Calculated properties

Compound  Space group  Case  experiment  Theory  Remark  Result
IrCuAl2  P63mc  -  -  LDA  -  mean density of states in a window of roughly ±0.2 eV centred on EF 0.395 states/eV per atom
Tl4As3Bi  P-43m  -  -  PET-OMAD-S (machine-learned potential)  -  GH 14.35 GPa; polycrystalline Young's modulus (Hill) 38.44 GPa; single-crystal elastic constant C11 51.60 GPa; single-crystal elastic constant C12 34.20 GPa; single-crystal elastic constant C44 20.06 GPa; ν_VRH 0.340
Hf2NSe  R3m  -  -  PBEsol  without LO-TO splitting  highest-frequency Γ mode without LO–TO splitting 495 1/cm
Al3Ge  Fm-3m  -  -  HSE06  -  calculated VBM–CBM gap 0.0 eV
Zr3C2  P-3m1  +1.5% biaxial strain parallel to (11-20)  -  PET-MAD-S 1.6 (machine-learned potential)  -  atomic volume 16 Å³ per atom
Ag5BiF8  C2/m  -  -  WC  -  E_f -1.3 eV atom⁻¹
LuTaO4  I41/a  -  -  r2SCAN+D3(BJ)  doubtful: it includes the strain energy of another functional's geometry  E_f -3.5 eV atom⁻¹
Li2MgZnSb2  P-4m2  -  -  PET-OMat-S (machine-learned potential)  without LO-TO splitting  highest-frequency Γ mode without LO–TO splitting 330 1/cm
NiCu2  P-3m1  -  -  PBEsol  without LO-TO splitting  highest-frequency Γ mode without LO–TO splitting 265 1/cm
LiRuBr4  I-4  -  -  SCAN+rVV10  -  E_f -0.7 eV atom⁻¹
PdPt2Bi2  R-3m  -  -  r2SCAN+SOC  -  mean density of states in a window of roughly ±0.2 eV centred on EF 0.445 states/eV per atom
TaVNi6  Cmmm  -  -  MN15-L  -  mean density of states in a window of roughly ±0.2 eV centred on EF 0.486 states/eV per atom
VPd  Pmma  uniaxial [100] strain of +0.75%  -  MACE-MPA-0 (machine-learned potential)  -  wavenumber of the lowest-lying optical phonon at the Brillouin zone centre (negative if imaginary) 66.97 1/cm
Al2GaBAs4  Pmm2  -  -  PBEsol+D4  -  E_f -0.2 eV atom⁻¹
BaSr2CdTe4  Cmmm  -  -  PET-OMat-S (machine-learned potential)  -  GH 14.87 GPa; polycrystalline Young's modulus (Hill) 38.74 GPa; ν_VRH 0.303; speed of sound (longitudinal, polycrystalline) 3.175 km s⁻¹; polycrystalline transverse sound velocity 1.688 km s⁻¹; elastic Debye temperature θD 168.2 K
InGa3Te3S  P3m1  under an applied pressure of 1 GPa  -  rVV10  -  wavenumber of the lowest-lying optical phonon at the Brillouin zone centre (negative if imaginary) 20.68 1/cm
Sr2Al2O5  C2/m  -  -  rigid-ion Morse (force field)  -  wavenumber of the lowest-lying optical phonon at the Brillouin zone centre (negative if imaginary) 97.00 1/cm
rhombohedral YOF  R-3m  -  band gap 7.2 eV (powder)  r2SCANh  -  calculated VBM–CBM gap 6.4 eV
MoZrCrRu  P4mm  -  -  MACE-MPA-0 (machine-learned potential)  -  atomic volume 16 Å³ per atom
LiAlS2  I-42d  -  -  rev-vdW-DF2  -  E_f -1.5 eV atom⁻¹
HfTiCN  Pmma  -  HfTiCN (alloy, Fm-3m): Poisson's ratio 0.21 (sound velocity)  PBEsol  -  mean density of states in a window of roughly ±0.2 eV centred on EF 0.412 states/eV per atom; GH 142.6 GPa; polycrystalline Young's modulus (Hill) 361.2 GPa; ν_VRH 0.267; speed of sound (longitudinal, polycrystalline) 6.816 km s⁻¹; polycrystalline transverse sound velocity 3.846 km s⁻¹
Ra3SrCa2Se3Te3  Cm  -  -  PBEsol  -  atomic volume 35 Å³ per atom
GeSi3  P-4m2  under an applied pressure of 2 GPa  Si0.75Ge0.25 (diamond-type random alloy, Fd-3m): highest zone-centre phonon 502 cm⁻¹ (film, 300 K, Raman scattering)  PBEsol  without LO-TO splitting  highest-frequency Γ mode without LO–TO splitting 499 1/cm
Ca4Si2Se7S  Pm  +0.8% biaxial strain in the (100) plane  -  PBEsol  -  wavenumber of the lowest-lying optical phonon at the Brillouin zone centre (negative if imaginary) 29.73 1/cm; ε∞ (isotropic average) 6.243; static refractive index n(0) averaged over directions 2.499